Calculated properties

Fe9Ti2Y in R-3m, #166 | r2SCAN meta-GGA | average volume per atom 13.9 A^3/atom
OsTh2Si2 in C2/m, #12 | r2SCAN+rVV10 | average volume per atom 22.0 A^3/atom
MnNiCu2O4 in P2/m, #10 | r2SCAN+U | B0 159 GPa
ReCrBaO6 in P312, #149 | r2SCAN+U | density ρ 5.94 g cm⁻³ | energy above the convex hull of competing phases 41 meV/atom
Ho2O2Te in I4/mmm, #139 | HSE06+D3 (remark: 4f levels left out) | calculated Eg (direct) 3.05 eV | bandgap calculated with spin–orbit coupling (SOC) 1.60 eV
stishovite (SiO2) in P4_2/mnm, #136 | B3LYP | calculated band gap 7.80 eV [observed: optical gap 8.75 eV (single crystal, 290 K, optical absorption threshold)]
ThLi2N2 in P-3m1, #164 | r2SCAN meta-GGA | B0 120 GPa
Co2MgSc3 in P4/mmm, #123 | r2SCAN meta-GGA | maximum atomic magnetic moment μ_max 1.32 μB | volume magnetization μ0M 0.11 T | magnitude of the spin polarisation of the Fermi-level density of states 86 % | energy gain of the FM state over the most stable alternative spin configuration 12 meV per magnetic atom
ordered In0.75Al0.25P in I-42m, #121 | HSE06 hybrid DFT | valence-band Nv*K* at the HSE06 level 1.4 | HSE06 hole effective mass along the lightest direction 0.58 m0 | maximum effective mass of holes over all directions with the HSE06 hybrid functional 0.67 m0 | smallest HSE06 direct gap between the top two valence bands near the band edge 0.03 eV | assured HSE06 complexity factor for holes 1.4 | assured valence-band density of states effective mass at the HSE06 level 0.75 m0
ordered In0.5Ga1.5O3 in Cm, #8 | r2SCAN meta-GGA | self-trapped hole (STH) binding energy 0.67 eV | self-trapped hole level depth 1.74 eV
Ti2ZrN in P6_3/mmc, #194, (20-21) surface plane | r2SCAN meta-GGA | surface formation energy 1.97 J m-2
CuGe12Si16P3 in P1, #1, nitrogen interstitial (N_i) | the study of a defect (r2SCAN, against HSE06's band edges) | mid-gap defect formation energy in the most favourable chemical-potential limit 2.94 eV
Cu2HgGeTeSe3 in Cm | the study of doping limits (r2SCAN+rVV10, against HSE06's band edges) | n-type doping limit below the CBM -0.04 eV | p-type Fermi-level pinning energy above the valence-band maximum -0.06 eV
SnPdZr in F-43m, #216, neutral zirconium vacancy (VZr) | r2SCAN meta-GGA | change in total cell magnetization due to one vacancy 0.00 μB
PdNa2O2 in Immm, #71 | HSE06 hybrid DFT | calculated band gap 3.12 eV
ScIn2 in Cmmm, (110) surface | r2SCAN+rVV10 | E_vac − EF 4.32 eV